Q: What does PBEsol give for CsKRuI6 (space group F-43m) (1 + 1 superlattice)?
A: The density of states within about 0.4 eV of the Fermi energy is 0.846 states/eV per atom, the spin polarization P close to the Fermi level is -38.79 % and the largest local magnetic moment (spin contribution) is 1.212 μB.

Task: estimate the PBEsol result for rhombohedral ordered Mo0.5W0.5B2 (space group R-3m) (m/n superlattice, m = 2, n = 2).
Answer: density of states within about 0.4 eV of the Fermi energy 0.284 states/eV per atom

Task: estimate the OFR2 result for orthorhombic ordered Ta0.5Nb0.5VCr (space group Imm2) (m/n superlattice, m = 1, n = 1).
Answer: density of states within about 0.4 eV of the Fermi energy 0.582 states/eV per atom

Task: estimate the r²SCAN result for orthorhombic CaPd2Al (space group Pmmn).
Answer: density of states within about 0.4 eV of the Fermi energy 0.352 states/eV per atom

Q: What does HSEsol give for orthorhombic YbPt2As2 (space group Fmmm)?
A: The density of states within about 0.4 eV of the Fermi energy is 0.374 states/eV per atom.

Task: estimate the r²SCAN result for orthorhombic NbNiPd (space group Pmmm) (m/n superlattice, m = 1, n = 1).
Answer: density of states within about 0.4 eV of the Fermi energy 0.676 states/eV per atom

Q: What does PBEsol give for A15 V3Pd?
A: The density of states within about 0.4 eV of the Fermi energy is 1.351 states/eV per atom.

Task: estimate the r²SCAN result for NiAgIn4 (space group P4/nbm) (1 + 1 superlattice).
Answer: density of states within about 0.4 eV of the Fermi energy 0.453 states/eV per atom

Q: What does vdW-DF3-opt1 give for tetragonal SrPt3C (space group P4mm)?
A: The density of states within about 0.4 eV of the Fermi energy is 0.225 states/eV per atom.

Task: estimate the rMS-RPBEl result for Mo3Ir (space group Pm-3n).
Answer: density of states within about 0.4 eV of the Fermi energy 1.080 states/eV per atom

Q: What does HSE06 give for Sc2InS (space group P63/mmc)?
A: The density of states within about 0.4 eV of the Fermi energy is 0.406 states/eV per atom.

Q: What does SCAN+rVV10 give for B2 VRu?
A: The density of states within about 0.4 eV of the Fermi energy is 1.526 states/eV per atom.

Q: What does PBEsol give for orthorhombic ordered Mo0.5W0.5Fe3 (space group Amm2) (m/n superlattice, m = 1, n = 1)?
A: The density of states within about 0.4 eV of the Fermi energy is 0.978 states/eV per atom, the spin polarization P close to the Fermi level is -10.47 % and the largest local magnetic moment (spin contribution) is 2.344 μB.

Q: What does PBEsol give for rhombohedral Al2PBi (space group R-3m)?
A: The density of states within about 0.4 eV of the Fermi energy is 0.387 states/eV per atom.

Task: estimate the TPSS result for tetragonal Ru2Ni4Al2C (space group P4/mmm).
Answer: density of states within about 0.4 eV of the Fermi energy 0.761 states/eV per atom

Q: What does optB88-vdW give for rhombohedral Sc4SbAsS2 (space group R-3m) (m/n superlattice, m = 2, n = 2)?
A: The density of states within about 0.4 eV of the Fermi energy is 0.445 states/eV per atom.

Q: What does PBEsol give for orthorhombic RuBC (space group Pmm2) (m/n superlattice, m = 1, n = 1)?
A: The density of states within about 0.4 eV of the Fermi energy is 0.671 states/eV per atom.

Q: What does PBEsol give for cubic TiTcPdAl (space group F-43m) (remark: doubtful: the average over energy may be far from the value at the Fermi level itself, and can even change the other way)?
A: The density of states within about 0.4 eV of the Fermi energy is 0.266 states/eV per atom.

Task: estimate the PBEsol result for trigonal ZnCoPd6 (space group P-3m1) (m/n superlattice, m = 2, n = 2).
Answer: density of states within about 0.4 eV of the Fermi energy 1.145 states/eV per atom, spin polarization P close to the Fermi level -35.89 % and largest local magnetic moment (spin contribution) 2.067 μB

Q: What does PBEsol give for cubic W6SnPb (space group Pm-3) (m/n superlattice, m = 1, n = 1)?
A: The density of states within about 0.4 eV of the Fermi energy is 0.537 states/eV per atom and the highest Γ-point phonon frequency of the simulation cell is 209.3 1/cm.

Q: What does PBEsol give for SrNiRuSiGe (space group Imm2) (3 + 3 superlattice)?
A: The density of states within about 0.4 eV of the Fermi energy is 0.453 states/eV per atom.

Q: What does LAK give for hexagonal HfZrCN (space group P-6m2) (m/n superlattice, m = 2, n = 2)?
A: The density of states within about 0.4 eV of the Fermi energy is 0.272 states/eV per atom.

Task: estimate the r²SCAN result for cubic Cr2As (space group Fm-3m) (remark: not the ground state).
Answer: density of states within about 0.4 eV of the Fermi energy 0.748 states/eV per atom, spin polarization P close to the Fermi level -14.74 % and largest local magnetic moment (spin contribution) 3.305 μB
In the lab, Cr2As (P4/nmm) shows an ordered moment of 0.4 μB (for Cr, neutron diffraction).

Q: What does PBEsol give for TiNi2SiGe (space group P4/mmm) (2 + 2 superlattice)?
A: The density of states within about 0.4 eV of the Fermi energy is 0.722 states/eV per atom.